Calculated properties

compound  symmetry  case  method  result  experiment
Ra2GaF7  C2/m  -  TASK  theoretical Eg,dir^TASK − Eg,fund^TASK 0.10 eV  -
Ba8PdP  P-6m2  -  r2SCAN  ρ 3.66 g/cm3; cohesive energy 2.79 eV atom⁻¹; D(EF) 0.75 per eV per atom  -
Hf3Ta2O11  P-1  -  r2SCAN  net spin moment 0.0 μ_B/atom  -
CrNbO4  Imma  -  HSE06  theoretical minimum direct band gap 3.07 eV; ρ 5.46 g/cm3  CrNbO4 (alloy, P42/mnm): band gap 2.39 eV (UV-vis diffuse reflectance)
Ti4MoAl3  R-3m  -  PBE  E_form -0.3 eV atom⁻¹  -
K5Mn3F12  P4/m  -  r2SCAN+U  maximum local moment m_max 4.21 μB; magnetization 0.15 T; min(E_non-FM) − EFM -26 meV per magnetic atom  -
Rh2CdGe  I4/mmm  -  r2SCAN  E_form -0.3 eV atom⁻¹  -
Mn3N2  P63/mmc  -  PBE  maximum local moment m_max 2.50 μB; magnetization 0.00 T; Fermi-level spin polarization magnitude 0.0 %; min(E_non-FM) − EFM -146 meV per magnetic atom  Mn3N2 (I4/mmm): ordered moment 3.4 μB (for Mn, 11 K, neutron powder diffraction)
Eu2O2S  P-3m1  -  r2SCAN  bulk modulus 103 GPa  -
K2(NH3)H2  P-1  -  PBE  net spin moment 0.0 μ_B/atom  -
KTcH7  I4/mmm  -  r2SCAN  ρ 1.80 g/cm3; cohesive energy 2.72 eV atom⁻¹  -
CrCl2  Cc  -  r2SCAN  maximum local moment m_max 3.42 μB; magnetization 0.00 T; min(E_non-FM) − EFM -31 meV per magnetic atom  CrCl2 (Pnnm): ordered moment 3.68 μB (for Cr, 4.2 K)
Cs2HfZr3O9  R3m  -  r2SCAN  net spin moment 0.0 μ_B/atom  -
Rb2Pd3Se4  Fmmm  -  r2SCAN+rVV10  ρ 5.65 g/cm3; energy relative to the most stable decomposition products -57 meV/atom; cohesive energy 3.68 eV atom⁻¹  -
BiTaO4  Cmc21  -  DD-r2SCANH with spin-orbit coupling  DD-r2SCANH minimum direct gap minus fundamental gap 0.63 eV  -
MnCo2  P-3m1  -  r2SCAN  net spin moment 2.3 μ_B/atom  -
half-Heusler MnNiSb  F-43m  transition: Curie  PBE linear response, Monte Carlo  TC (linear response) 1021 K  Curie temperature 730 K (C1b)
UO3  Pm-3m  -  r2SCAN+U  net spin moment 0.0 μ_B/atom  -
FeRhSb  F-43m  double counting: fixed, kelvin: 600  PBEsol+DMFT at 600 K with a fixed double counting  minimum of the magnetic-ion character at the VBM and at the CBM (DMFT, 0 if gapless or if the gap is set by a wide band) 0.0 %  -
orthorhombic K3SbS4  -  -  PBE  volume per atom 31 Å³/atom  volume 29.12 Å³/atom (diffraction)
KTlCl2  P4/mmm  -  r2SCAN  net spin moment 0.0 μ_B/atom  -
YAcF6  P21/m  -  r2SCAN+rVV10  modulus of elasticity in shear 39 GPa; E 105 GPa  -
CsCuSe  Cmce  -  HSE06  theoretical minimum direct band gap 1.76 eV  -
Rb2TlAuS2  C2  -  r2SCAN+rVV10  E_form -0.8 eV atom⁻¹  -
KMoF4  Cmcm  -  PBE  theoretical electronic band gap 1.6 eV  -
Bi2FeO2F4  Cmce  -  r2SCAN+U  E_form -2.2 eV atom⁻¹  -
CsSbO2  C2/c  -  r2SCAN+rVV10  bulk modulus 28 GPa  -
FeVO3  P63/mmc  -  r2SCAN  volume per atom 10 Å³/atom  -
MgNi8  Cmmm  -  r2SCAN  maximum local moment m_max 0.84 μB; magnetization 0.58 T; Fermi-level spin polarization magnitude 66 %; min(E_non-FM) − EFM 18 meV per magnetic atom  -
Cu2MgTiO4  P2/m  no spin  r2SCAN  modulus of elasticity in shear 57 GPa; E 153 GPa  -
YTa2Os3  P4/mmm  -  r2SCAN  ρ 16.17 g/cm3; energy relative to the most stable decomposition products -27 meV/atom; cohesive energy 7.77 eV atom⁻¹; D(EF) 0.27 per eV per atom  -
AcZn2Si2  I4/mmm  -  r2SCAN+rVV10  ρ 7.04 g/cm3; energy relative to the most stable decomposition products 26 meV/atom; cohesive energy 3.79 eV atom⁻¹; D(EF) 0.35 per eV per atom  -